{"compound": "LuH2O2Cl", "space_group": "Pnma", "method": "optB88-vdW", "calculated maximum gap around the Fermi energy [eV]": 4.827, "calculated E_LUMO − E_HOMO [eV]": 4.827}
{"compound": "orthorhombic PdBaCl4", "space_group": "Pbcn, No. 60", "system": "Ga_Pd, 1-in-4 replacement", "method": "HSE06", "remark": "doubtful", "calculated maximum gap around the Fermi energy [eV]": 1.639}
{"compound": "CdZn3S2Se2", "space_group": "Pm", "method": "PBEsol", "calculated maximum gap around the Fermi energy [eV]": 1.303, "calculated E_LUMO − E_HOMO [eV]": 1.303}
{"compound": "orthorhombic ZrSrO3", "space_group": "Pnma, No. 62", "system": "Sc_Sr, 1-in-8 replacement", "method": "PBEsol", "calculated maximum gap around the Fermi energy [eV]": 3.947, "calculated E_LUMO − E_HOMO [eV]": 0.000}
{"compound": "tetragonal ordered Mg0.25Cd0.25Hg0.5Te", "space_group": "P-42m, No. 111", "method": "MS2", "calculated maximum gap around the Fermi energy [eV]": 0.523, "calculated E_LUMO − E_HOMO [eV]": 0.523}
{"compound": "Na3Ca3AlAs4", "space_group": "P63mc", "system": "Si substituting for As (4-fold site), 1 in 16", "method": "r2SCAN+D3(BJ)", "remark": "doubtful: the moment doesn't fit the electron count, so bands are partly filled on this k-mesh", "calculated maximum gap around the Fermi energy [eV]": 1.109, "calculated E_LUMO − E_HOMO [eV]": 0.000}
{"compound": "BaMnS2O8", "space_group": "P321", "method": "BEEF-vdW", "calculated maximum gap around the Fermi energy [eV]": 3.015, "calculated E_LUMO − E_HOMO [eV]": 3.015}
{"compound": "Ba2Mg2Sb3", "space_group": "P-1", "system": "neutral H interstitial, 28-atom cell", "method": "LDA", "remark": "doubtful", "calculated maximum gap around the Fermi energy [eV]": 0.216}
{"compound": "orthorhombic ordered In0.5Ga0.5P0.5Sb0.5", "space_group": "I212121, No. 24", "system": "S_P, 1-in-8 replacement", "method": "HSE06", "calculated maximum gap around the Fermi energy [eV]": 0.806, "calculated E_LUMO − E_HOMO [eV]": 0.000}
{"compound": "orthorhombic ordered Mg0.4Cd0.6Se0.4Te0.6", "space_group": "Imm2, No. 44", "system": "v_Cd^{0} (site 1 of 3), calculated in a cell of 30 atoms", "method": "HSEsol", "remark": "doubtful: the moment doesn't fit the electron count, so bands are partly filled on this k-mesh", "calculated maximum gap around the Fermi energy [eV]": 1.128, "calculated E_LUMO − E_HOMO [eV]": 0.000, "net spin magnetization integrated over the cell [Bohr magnetons]": 1.5, "largest atomic spin magnetic moment [Bohr magnetons]": 0.290}
{"compound": "thortveitite-type In2Ge2O7", "system": "Pt_In, 1-in-6 replacement", "experimental value": "undoped In2Ge2O7 (C2/m): band gap = 4.43 eV", "method": "HSE06", "calculated maximum gap around the Fermi energy [eV]": 2.179, "calculated E_LUMO − E_HOMO [eV]": 2.179, "net spin magnetization integrated over the cell [Bohr magnetons]": 1, "largest atomic spin magnetic moment [Bohr magnetons]": 0.582}
{"compound": "cubic MoMgBa2O6", "space_group": "Fm-3m, No. 225", "system": "Au_Mg, 1-in-4 replacement", "experimental value": "undoped MoMgBa2O6 (Fm-3m): band gap = 2.7 eV (powder, diffuse reflectance)", "method": "HSE06", "remark": "doubtful", "calculated maximum gap around the Fermi energy [eV]": 0.772, "net spin magnetization integrated over the cell [Bohr magnetons]": 0.250, "largest atomic spin magnetic moment [Bohr magnetons]": 0.126}
{"compound": "chalcopyrite CuGaSe2", "space_group": "I-42d", "system": "Nb substituting for Ga, 1 in 10", "experimental value": "undoped CuGaSe2 (I-42d): band gap = 1.63 eV", "method": "HSE06", "calculated maximum gap around the Fermi energy [eV]": 1.124, "calculated E_LUMO − E_HOMO [eV]": 1.124, "net spin magnetization integrated over the cell [Bohr magnetons]": 2, "largest atomic spin magnetic moment [Bohr magnetons]": 1.435}
{"compound": "orthorhombic ordered In0.75Ga0.25P0.5As0.5", "space_group": "Fmm2, No. 42", "method": "HSE06", "calculated maximum gap around the Fermi energy [eV]": 1.002, "calculated E_LUMO − E_HOMO [eV]": 1.002}
{"compound": "wurtzite InAs", "space_group": "P63mc", "experimental value": "InAs (wurtzite, P63mc): band gap = 0.48 eV (nanostructure, 10 K, polarized photocurrent spectroscopy)", "method": "HSE06+SOC", "calculated maximum gap around the Fermi energy [eV]": 0.441, "calculated E_LUMO − E_HOMO [eV]": 0.441}
{"compound": "monoclinic Ga3Cu3Se2Te4", "space_group": "Cc, No. 9", "system": "v_Te^{0} (site 4 of 4), calculated in a cell of 24 atoms", "method": "HISS", "calculated maximum gap around the Fermi energy [eV]": 1.069, "calculated E_LUMO − E_HOMO [eV]": 1.069}
{"compound": "monoclinic PdSiS3", "space_group": "C2/m, No. 12", "system": "Fe_Pd, 1-in-6 replacement", "method": "LDA", "remark": "doubtful", "calculated maximum gap around the Fermi energy [eV]": 0.443}
{"compound": "rhombohedral Ag3PO4", "space_group": "R3c, No. 161", "system": "v_Ag^{0}, calculated in a cell of 32 atoms", "method": "HSE06", "calculated maximum gap around the Fermi energy [eV]": 2.216, "calculated E_LUMO − E_HOMO [eV]": 0.000}
{"compound": "high-pressure clinoenstatite (MgSiO3)", "space_group": "C2/c", "system": "Fe substituting for Si, 12.5% Fe", "experimental value": "undoped MgSiO3 (enstatite, Pbca): band gap = 8.8 eV (300 K, normal-incidence specular reflectance)", "method": "HSE06", "calculated maximum gap around the Fermi energy [eV]": 2.338, "calculated E_LUMO − E_HOMO [eV]": 2.338, "net spin magnetization integrated over the cell [Bohr magnetons]": 4, "largest atomic spin magnetic moment [Bohr magnetons]": 3.207}
{"compound": "tetragonal Mg2BaSb2", "space_group": "I4/mmm, No. 139", "system": "Ca_Mg, 1-in-18 replacement", "method": "HSE06", "calculated maximum gap around the Fermi energy [eV]": 0.842, "calculated E_LUMO − E_HOMO [eV]": 0.842}
{"compound": "rhombohedral Bi2Au3Rb2Fr", "space_group": "R-3m, No. 166", "system": "Ge_Bi, 1-in-8 replacement", "method": "HSE06", "remark": "doubtful: the step to a band edge, which was taken from another method's bands, may not hold here", "calculated maximum gap around the Fermi energy [eV]": 0.294}
{"compound": "orthorhombic NbK3Se2Te2", "space_group": "Fmm2, No. 42", "method": "AM05", "calculated maximum gap around the Fermi energy [eV]": 1.281, "calculated E_LUMO − E_HOMO [eV]": 1.281}
{"compound": "Mg2Zn5S7", "space_group": "R3m", "system": "Li substituting for Mg (site 2 of 2), 1 in 6", "method": "HSE06", "calculated maximum gap around the Fermi energy [eV]": 3.542, "calculated E_LUMO − E_HOMO [eV]": 0.000}
{"compound": "4H-SnS2", "system": "Sc_Sn, 1-in-8 replacement", "experimental value": "undoped SnS2 (4-layer polytype, P63mc): band gap = 2.22 eV (optical absorption)", "method": "r2SCAN+rVV10", "calculated maximum gap around the Fermi energy [eV]": 1.054, "calculated E_LUMO − E_HOMO [eV]": 0.000}
{"compound": "PtS", "space_group": "P42/mmc", "system": "Mo substituting for Pt, 12.5% Mo", "experimental value": "PtS (tetragonal, B17, P42/mmc): band gap = 0.64 eV (polycrystal, thermal gap, p-type)", "method": "B1WC", "remark": "doubtful", "calculated maximum gap around the Fermi energy [eV]": 0.490, "calculated E_LUMO − E_HOMO [eV]": 0.490}
{"compound": "monoclinic ordered Sn0.2Ge0.6Si0.2", "space_group": "Cm, No. 8", "method": "HSE06", "calculated maximum gap around the Fermi energy [eV]": 0.646, "calculated E_LUMO − E_HOMO [eV]": 0.646}
{"compound": "monoclinic SnCoNa2O4", "space_group": "P2/m, No. 10", "method": "HSE03", "calculated maximum gap around the Fermi energy [eV]": 2.612, "calculated E_LUMO − E_HOMO [eV]": 2.612, "largest atomic spin magnetic moment [Bohr magnetons]": 2.693}
{"compound": "Rb2Ni3S4", "space_group": "Fmmm", "system": "neutral S-on-Ni antisite (site 2 of 2), 36-atom cell", "method": "HSE06", "calculated maximum gap around the Fermi energy [eV]": 2.279, "calculated E_LUMO − E_HOMO [eV]": 2.279}
{"compound": "MgHg3Se4", "space_group": "I-42m", "method": "HSE06", "calculated maximum gap around the Fermi energy [eV]": 0.772, "calculated E_LUMO − E_HOMO [eV]": 0.772}
{"compound": "monoclinic Al4InYN6", "space_group": "Cm, No. 8", "system": "Sc_Al (site 1 of 2), 1-in-12 replacement", "method": "DD-RSH-CAM+SOC", "calculated maximum gap around the Fermi energy [eV]": 4.052, "calculated E_LUMO − E_HOMO [eV]": 4.052}
{"compound": "monoclinic Zn5MgSSe5", "space_group": "Cm, No. 8", "system": "Sb_Zn (site 1 of 5), 1-in-15 replacement", "method": "GW (G0W0@HSE06)", "calculated maximum gap around the Fermi energy [eV]": 1.534, "calculated E_LUMO − E_HOMO [eV]": 1.534}
{"compound": "monoclinic Al6P3AsSb2", "space_group": "Pm, No. 6", "system": "As_Sb^{0} (site 1 of 2), calculated in a cell of 24 atoms", "method": "HSE06", "calculated maximum gap around the Fermi energy [eV]": 1.419, "calculated E_LUMO − E_HOMO [eV]": 1.419}